* 2H-niobium diselenide: rVV10 a-axis length 3.508 angstrom, unit-cell edge length c 12.97 angstrom [lab value: a = 3.44 Å (2H (C27))]
* monoclinic Sc₃LaI₄Br₄ [#8]: r2SCAN+D3(BJ) heat of formation -1.8 eV per atom
* orthorhombic ordered Sn₀.₅Ge₀.₂₅Si₀.₂₅ [#24], P(Sn) (next to 2 Ge and 2 Sn), 1 in 16: DFT-HSE06 (remark: doubtful: it includes the strain energy of another functional's geometry) substitution energy 0.7 eV
* orthorhombic ordered MgGe₀.₅Si₀.₅N₂(110) surface [#31], 8.4 Å film: DFT-HSE06 nearest-neighbor distance averaged over all atoms 1.817 angstrom, vertical distance between the film's topmost and bottommost nuclei 7.358 angstrom, min. internuclear distance 1.664 angstrom
* tetragonal Sc₂Ca₂Sb₂P [#139], neutral P(Sb), 35-atom cell, from the pure elements: MACE-MPA-0 (machine-learned potential) E_form 0.1 eV
* YLuS3 [Cmcm], (110) surface, 14.3 Å film: DFT-HSE06 calculated minimum direct band gap 2.116 eV
* cubic Al₄LuLa₃O₁₂ [#229]: DFT-PBEsol atomic volume 10 Å^3/atom
* LaAgSb [P63/mmc], Si substituting for Sb, 1 in 12: r2SCAN+rVV10+SOC (remark: doubtful) substitution energy 1.2 eV
* monoclinic GaMoO₃(110) surface [#15], 13.4 Å film: DFT-HSE06 (remark: not the ground state) magnetic moment per atom 0.4 μB/atom
* orthorhombic dicopper tin trisulfide [#44]: SevenNet-l3i5 (machine-learned potential) atomic volume 20 Å^3/atom [lab value: Cu2SnS3 (Cc): volume 20.11 Å³/atom (diffraction)]
* tetragonal Al₂YLa [#123], Ga(Al), 1 in 16: DFT-PBEsol N(E) within ~0.4 eV of EF 0.510 states/eV per atom
* trigonal ZnCuAgY₃Mg₃ [#143], Al(Zn), 1 in 6: BEEF-vdW (remark: doubtful: it includes the strain energy of another functional's geometry) substitution energy -0.1 eV
* tetragonal Al₃RhRu₃Ti(110) surface [#99], 10.6 Å film: DFT-PBEsol surface energy γ 2.5 J m-2
* iron(III) oxide, thin (100)-oriented layer, about 10 Å thick, with Co for the outermost Fe: DFT-PBEsol N(E) within ~0.2 eV of EF 0.837 states/eV per atom, degree of spin polarisation around EF -90.59 %, largest local spin magnetic moment μ_spin 1.290 Bohr magnetons
* tetragonal BiInAu₂Ba [#119]: DFT-r2SCAN atomic volume 28 Å^3/atom
* monoclinic NiPd₃Si₄ [#6], neutral Ni(Pd) (site 3 of 3), 32-atom cell, from the pure elements: DFT-PBEsol E_form 0.2 eV
* orthorhombic ordered Na₀.₇₅Li₀.₂₅PoSeS [#21]: PET-MAD-S 1.6 (machine-learned potential) atomic volume 25 Å^3/atom
* orthorhombic CdMg₂S₂Se(100) surface [#36], 6.2 Å film: DFT-HSE06 surface energy γ 0.6 J m-2
* SnZnSSe [P3m1], sheet, 1 layer: HISS (remark: doubtful) ionisation energy 6.3 eV
* monoclinic ordered Cd₀.₃₇₅Hg₀.₅Zn₀.₁₂₅S [#6], neutral V(S) (site 4 of 8), 32-atom cell: B3LYP calculated widest band gap in the vicinity of the Fermi level 2.127 eV, calculated energy of the lowest unoccupied state relative to the highest occupied state 2.127 eV
* rhombohedral Al₇PAs₆ [#160], neutral V(As) (site 6 of 6), 42-atom cell: DFT-r2SCAN mean outward NN displacement Δr around the defect -0.263 angstrom, largest atomic shift in the host crystal 0.418 angstrom
* orthorhombic lithium stannate(100) surface [#36], 10.1 Å film: DFT-PBEsol electron affinity χ 3.9 eV
* monoclinic HfCu₂Se₃ [#11]: DFT (LDA) effective mass of electrons 0.41 m_e
* rhombohedral bismuth(III) telluride [#160], 2D form, 3 layers: rVV10 hole effective mass (harmonic mean over directions) 0.298 m_e